Simulation summary

ScB4N5 (space group R3m), on the lattice of AlB4N5 by WC → calculated bandgap 1.9 eV
Al1 Ga1 N2 (space group P3m1, #156), same cell size and shape as InAlN2 by GGA-PBE → calculated bandgap 1.5 eV
BiNbO4 (bismuth orthoniobate) (space group Cmmm, #65), P = 16 GPa by GW (G0W0@PBE) → calculated bandgap 1.6 eV [measured: BiNbO4 (phase not stated) at ambient pressure: band gap 2.6 eV]
Ga3Al3PAs5 (space group P3m1) by GGA-PBEsol → calculated bandgap 1.2 eV
α-germanium monoselenide by HSE06@PBE → calculated bandgap 1.1 eV [measured: band gap 1.14 eV (orthorhombic, single crystal)]
Br4 Mg1 Zn1 (space group P2/m, #10), same cell size and shape as MgZnCl4 by DFT-LDA → calculated bandgap 3.1 eV
elemental silicon-I by GW (G0W0@PBE) → calculated bandgap 1.1 eV [measured: band gap 1.17 eV (indirect)]
In1 Lu1 O3 (space group R32, #155) by r²SCANh → calculated bandgap 3.7 eV
Li1 Sb1 Te2 (space group Pnnm, #58) by GGA-PBEsol → calculated bandgap 0.0 eV
Hf3 O8 Zr1 (space group Amm2, #38) by BLYP → calculated bandgap 4.2 eV
Ba2 O6 Sn1 Ti1 (space group Fm-3m, #225) by PBE0 → calculated bandgap 5.0 eV
ilmenite LN by HSE06@PBE → calculated bandgap 5.9 eV [measured: LiNbO3 (R3c): band gap 4.0 eV (approximate)]